Computed values

* CaZrCd4Sb4 (P2/m), -1% biaxial strain in the (001) plane: PET-OMAD-S (machine-learned potential) (remark: doubtful: it relaxed to a cell whose proportions differ from the given one's by over 8%) E_strain 0.655 meV/atom, average in-plane stress (σxx + σyy)/2 (tensile > 0) -0.427 GPa
* Mg3In (Pm-3m), on the lattice of Ag3In: SCAN mean density of states in a window of roughly ±0.2 eV centred on EF 0.330 states/eV per atom, Fermi velocity averaged over the Fermi surface 10.17 10⁵ m/s
* SrNi6B4 (P-3m1): PBE average volume per atom 12 Å3/atom
* Sc5Si3 (P63/mcm): PBE average volume per atom 20 Å3/atom
* ZnNi3O4 (R-3m), -2% biaxial strain in the (0001) plane: PBEsol unit cell dimension a 5.773 angstrom, length of lattice vector c 7.359 angstrom, crystal density 7.165 g/cm3, mean distance to the closest neighbouring atom 2.069 angstrom, shortest Ni nearest-neighbour distance 2.069 angstrom, first-shell Ni bond distance (max.) 2.069 angstrom
* ZrSnS2Se2 (P3m1), -2% uniaxial strain along [1-100]: PBE+D3(BJ) (remark: doubtful: the gap is so narrow that the bands may be inverted) electron effective mass 0.42 m₀
* In2NSb (R3m): PET-MAD-S 1.6 (machine-learned potential) average volume per atom 24 Å3/atom
* CdI2-type HfSe2: PBE+SOC (remark: doubtful: it includes the strain energy of another functional's geometry) enthalpy of formation -1.3 eV/atom
* GeSi6 (R3m), +2% biaxial strain in the (0001) plane: GFN1-xTB (tight binding) average volume per atom 23 Å3/atom
* MgInAlO4 (R3m), at 3 GPa: PBEsol volumetric strain -1.712 %
* Ir9Ni3C5 (P-62m): PBE average volume per atom 12 Å3/atom
* HfSiO4 (Fmmm), -1.6% uniaxial strain along [010]: r2SCAN first-shell Hf bond distance (max.) 1.935 angstrom, average lateral strain 0.641 %
* TiZrO4 (Cmmm): PW91 (remark: without LO-TO splitting) ω_max(Γ) 770 cm^-1 [experiment: TiZrO4 (alloy, Pbcn): highest zone-centre phonon 799 cm⁻¹ (Raman spectroscopy)]
* MnNiAl (P63/mmc), +2% uniaxial strain along [1-100], other dimensions held: PBE mean density of states in a window of roughly ±0.2 eV centred on EF 0.654 states/eV per atom, spin polarisation of the electronic states near the Fermi level -41.73 %, largest atomic spin magnetic moment 3.026 μ_B, E_strain 3.862 meV/atom, uniaxial stress (+ tensile, − compressive) 4.921 GPa
* O3-LiCrO2: PBEsol (remark: not the ground state; doubtful) computed energy gap 0.9 eV
* NiAs2 (Fm-3m), +1% uniaxial strain along [110]: LDA mean density of states in a window of roughly ±0.2 eV centred on EF 0.303 states/eV per atom, Fermi velocity averaged over the Fermi surface 5.527 10⁵ m/s